With HSE06@PBE, we obtain for ZnSiN2 (P3m1) (+1% biaxial strain in the (11-20) plane) a calculated Eg (direct) of 1.942 eV.

With hybrid DFT (HSE06), we obtain for Al4TeSeS2 (P3m1) (+1% biaxial strain in the (0001) plane) a calculated Eg (direct) of 1.956 eV.

Calculations on PbSiCSe (R3m) (2 GPa) with DFT (r2SCAN) yield a calculated Eg (direct) of 1.103 eV.

With DFT-PBE, we obtain for ordered Na0.25Li1.75O (Cm) ((010) biaxial strain, ε∥ = +1%, ε⊥ = 0) a calculated Eg (direct) of 4.241 eV.

Calculations on N-phase sodium niobate (+0.75% uniaxial strain parallel to [0001]) with HSE06@PBE yield a calculated Eg (direct) of 4.743 eV. As measured, unstrained NaNbO3 (Pbcm) has a smallest direct gap of 4.45 eV (295 K, spectroscopic ellipsometry).

With HSE06@PBE, we obtain for SnSi2O6 (C222) a calculated Eg (direct) of 5.148 eV.

Calculations on HgCdBr2I2 (P-4m2) (biaxially strained by +3% in the (001) plane) with GW (G0W0 from PBE) yield a calculated Eg (direct) of 2.293 eV.

Calculations on tetragonal lead titanate (+0.8% uniaxial strain parallel to [110]) with hybrid DFT (HSE06) yield a calculated Eg (direct) of 3.423 eV.

Calculations on Pt2SnS6 (P-31m) (biaxially strained by +1% in the (0001) plane) with HSE06@PBE yield a calculated Eg (direct) of 1.457 eV.

Calculations on zinc-blende GaAs (F-43m) (+2% biaxial strain in the (110) plane) with GLLB-SC yield a calculated Eg (direct) of 0.515 eV. In experiments on unstrained GaAs (zincblende, F-43m), the band gap is 1.42 eV (300 K, spectroscopic ellipsometry).

Calculations on Sc4AlN5 (Immm) (+4.5% biaxial strain in the (001) plane) with LDA (VWN) (remark: doubtful: the gap is so narrow that the bands may be crossed or inverted) yield a calculated Eg (direct) of 0.852 eV.

Calculations on In5BN6 (P31m) with hybrid DFT (HSE06) yield a calculated Eg (direct) of 1.125 eV.

Calculations on wurtzite aluminum antimonide with HSE06@PBE yield a calculated Eg (direct) of 1.497 eV. In the lab, AlSb (zincblende, F-43m) shows a smallest direct gap of 2.3 eV (0 K, at zone centre).

With hybrid DFT (HSE06), we obtain for SnTiSr2O6 (Fm-3m) a calculated Eg (direct) of 4.813 eV.

Calculations on zinc blende ZnSe with GW (G0W0 from PBEsol) yield a calculated Eg (direct) of 2.319 eV. When ZnSe (F-43m) is measured, the band gap is 2.8 eV (cubic).

Calculations on ordered Zr0.5Ti0.5O2 (Cmmm) with DFT (r2SCAN) yield a calculated Eg (direct) of 2.683 eV. When Zr0.5Ti0.5O2 (alloy, Pbcn) is measured, the band gap is 3.65 eV (diffuse reflectance at room temperature).